MgCdPd3Si (space group R3m, No. 160), -1.6% [1-100] uniaxial strain by PBEsol => volume 16 Å³ per atom
Pb2TeCl2 (space group P-3m1, No. 164) by HSE06 => calculated smallest direct gap 2.076 eV
CuGeTe (space group Pmn2_1, No. 31) by r2SCAN+SOC => formation energy 0.1 eV per atom
La2MgO2 (space group I4/mmm) by PBEsol => volume 23 Å³ per atom
BaMg4La (space group F-43m, No. 216) by HSE12 => calculated band gap 0.0 eV
Cs2PdC2 (space group P-3m1, No. 164) by PET-MAD-S 1.6+D3(BJ) (machine-learned potential) => volume 29 Å³ per atom [lab value: volume = 29.02 Å³/atom (diffraction)]
ErAl2 (space group P6/mmm, No. 191) by PBEsol+SOC (remark: doubtful) => density of states within about 0.2 eV of the Fermi level 2.625 states/eV per atom
RbIO3 (space group R3m) by HSE06 => calculated smallest direct gap 3.949 eV [lab value: band gap = 4.0 eV (powder)]
ordered K0.5Na0.5AgC2N2 (space group P2/m, No. 10) by AM05 => volume 22 Å³ per atom
Al4P3As (space group P3m1) by PBEsol => static dielectric constant 11
In3AlSbAs3 (space group Pmm2) by PBEsol (remark: without LO-TO splitting) => highest zone-center phonon frequency 322 cm⁻¹
Pt3Au2Cu (space group P-3m1, No. 164) by HSE06 => volume 15 Å³ per atom
ordered Zr0.5Ti0.5AuAl (space group C2/m, No. 12) by HSE06 => density of states within about 0.4 eV of the Fermi level 0.565 states/eV per atom, highest zone-centre vibration of the computed cell 342.3 cm⁻¹
AsSeCl (space group C2/m), at 3 GPa by LDA (remark: without LO-TO splitting) => highest zone-center phonon frequency 296 cm⁻¹
Ti4Pt4In2BiSb (space group I-4, No. 82) by AM05 => formation energy -0.7 eV per atom
MnGaAl (space group P4_2/mmc, No. 131) by PBEsol => bulk modulus 114 GPa
Lu2TiNbGe2 (space group P-4m2, No. 115) by PBEsol => volume 19 Å³ per atom
ZnCN2 (space group R-3m, No. 166) by GLLB-SC (remark: doubtful) => hole mass (harmonic mean over directions) 0.899 m_e
ordered Mg0.4Hg0.6Se0.2Te0.8 (space group R3m, No. 160), in the Mg2Hg3STe4 lattice by MACE-MPA-0 (machine-learned potential) => lowest optical phonon at the zone centre (negative if imaginary) 16.84 cm⁻¹
RbFeTe2 (space group C2/c) by GAM => hole mass (harmonic mean over directions) 0.843 m_e, largest spin moment on one atom 3.264 μB
TiNbSi2As2 (space group P4mm, No. 99) by TPSS => density of states within about 0.2 eV of the Fermi level 0.308 states/eV per atom
MgZrN2 (space group R-3m, No. 166), under biaxial strain of +2% in the (0001) plane, other dimensions fixed by HLE17 => calculated band gap 1.5 eV
Ag2CuAl3 (space group P-3m1, No. 164) by r2SCAN => density of states within about 0.2 eV of the Fermi level 0.345 states/eV per atom, Drude plasma energy (mean over directions) 6.932 eV, Drude plasma energy (in the basal plane) 7.036 eV, Drude plasma energy (along c) 6.719 eV, resistivity times mean free path, ρλ (mean over directions) 9.929 10⁻¹⁶ Ω m², resistivity times mean free path, ρλ (in the basal plane) 9.636 10⁻¹⁶ Ω m²
chalcopyrite ZnSiP2 (space group I-42d) by HSE06 => calculated band gap 2.0 eV [lab value: band gap = 2.07 eV (experimental pseudodirect gap quoted from Landolt-Börnstein)]
In4PSb3 (space group R3m), -3% biaxial strain in the (0001) plane by r2SCAN+SOC (remark: doubtful: the gap is so narrow that the bands may be crossed or inverted) => calculated smallest direct gap 0.021 eV
ordered Hf0.75Zr0.25TaN (space group I4mm, No. 107) by PET-OMat-S (machine-learned potential) => bulk modulus 212 GPa
Ni5Ge (space group Cmmm, No. 65), in the Ni5Si lattice by PBEsol => density of states within about 0.2 eV of the Fermi level 1.297 states/eV per atom, spin polarisation near the Fermi level -5.73 %, largest spin moment on one atom 0.039 μB
HfTi2Au9 (space group P-3m1, No. 164) by r2SCAN => density 15.84 g/cm³, mean distance to the nearest neighbour 2.918 Å, lattice constant a 5.879 Å, lattice constant c 7.167 Å, mean distance from Ti to its 12 nearest neighbours 2.935 Å, mean distance from Hf to its 12 nearest neighbours 2.936 Å
Na3As (space group Pm-3m, No. 221) by PBEsol (remark: without LO-TO splitting) => highest zone-center phonon frequency 251 cm⁻¹
HgGaAlS3Se (space group P1) by PBEsol => bulk modulus 40 GPa
LaZnSi (space group Imma, No. 74) by MACE-MPA-0 (machine-learned potential) => bulk modulus 68 GPa
Ti3Au (space group P4/mmm, No. 123) by BEEF-vdW (remark: without LO-TO splitting) => highest zone-center phonon frequency 278 cm⁻¹